crystal & space group & expt. & theory & cell volume per atom [Å3/atom] \\
\hline
TiAl3 & Cmmm & - & EAM (force field) & 17.1 \\
TiS & P-6m2, No. 187 & TiS (R-3m): volume 14.86 Å³/atom (diffraction) & LDA & 14.0 \\